## barium zirconium titanium oxide (Ba2ZrTiO6) (space group No. 99)
DFT-r2SCAN results
cell volume per atom: 14 Å3/atom

## Zn4Se2STe (space group No. 25)
Stillinger-Weber (force field) results
G_Hill: 35.17 GPa
modulus of elasticity (Hill average): 92.46 GPa
maximum zone-centre vibrational frequency of the computational cell: 429.3 cm⁻¹
Poisson's ratio (Hill): 0.314
longitudinal wave velocity of the polycrystalline aggregate: 5.044 km/s
S-wave velocity of the polycrystalline material: 2.625 km/s

## ZrNCl, S substituting for Cl in a sheet, 1 in 8
DFT-PBE results
remark: doubtful
work function Φ: 6.9 eV

## L10 CoPt
DFT-PBE results
cell volume per atom: 13 Å3/atom
lab value: volume 13.34 Å³/atom (diffraction)

## manganese cobalt silicide (Mn3Co3Si2) (space group No. 166), copper-on-cobalt substitution (next to 1 Co, 3 Mn and 4 Si), doped with 16.7% copper
optB86b-vdW results
DOS within ~0.4 eV of EF: 1.066 states/eV per atom
spin polarisation in the vicinity of the Fermi level: -10.18 %
net spin magnetic moment per cell: 19.51 Bohr magnetons
maximum atom-resolved spin moment: 2.825 Bohr magnetons

## niobium tin sulfide (NbSnS2) (space group No. 194), phosphorus-on-sulfur substitution, site fraction 1/16
DFT-PBE results
remark: doubtful
DOS within ~0.4 eV of EF: 0.362 states/eV per atom

## hafnium zirconium carbide (HfZrC2) (space group No. 123), (1 1 0) facet, 4.6 Å thin film
DFT (LDA) results
surface formation energy: 2.1 J/m²

## zinc-blende AlP (space group F-43m), (110) surface, 3.9 Å film
PET-MAD-S 1.6 (machine-learned potential) results
surface formation energy: 0.8 J/m²

## SnGeTe2(0 1 0) (space group No. 8), 8.6 Å thin film
DFT-HSE06 results
VBM depth below vacuum: 4.7 eV

## gallium aluminum arsenide (Ga4AlAs5) (space group No. 8)
DFT (LDA) results
remark: doubtful: it includes the strain energy of another functional's geometry
formation enthalpy: -0.3 eV per atom

## tantalum niobium carbide (Ta2NbC3) (space group No. 189), (10-11) facet, 7.5 Å thin film
PET-OMat-S (machine-learned potential) results
surface formation energy: 2.2 J/m²

## SrCa2AsBr3 (space group No. 123)
DFT-r2SCAN results
cell volume per atom: 32 Å3/atom

## indium aluminum oxide (InAlO3) (space group No. 9), (0 1 0) facet, 9.1 Å thin film
DFT-PBEsol results
remark: doubtful: the cells may differ in a second way, such as a distortion that only some of them made, so their differences needn't come from the stated change
vertical distance between the film's topmost and bottommost nuclei: 8.083 angstrom

## Ti2GeSi3 (space group No. 5)
DFT-r2SCAN results
remark: doubtful: it includes the strain energy of another functional's geometry
formation enthalpy: -0.5 eV per atom

## zinc tin telluride (ZnSn3Te4) (space group No. 221)
DFT-PBEsol results
theoretical density: 6.657 g/cm³
mean nearest-neighbour (NN) spacing: 3.074 angstrom
cell parameter a: 6.149 angstrom
average bond length from Sn to its 6 closest atoms: 3.074 angstrom
average bond length from Zn to its 6 closest atoms: 3.074 angstrom

## niobium vanadium phosphide (NbVP2) (space group No. 44), (0 1 0) facet, 8.2 Å thin film
PET-MAD-S 1.6 (machine-learned potential) results
surface formation energy: 2.8 J/m²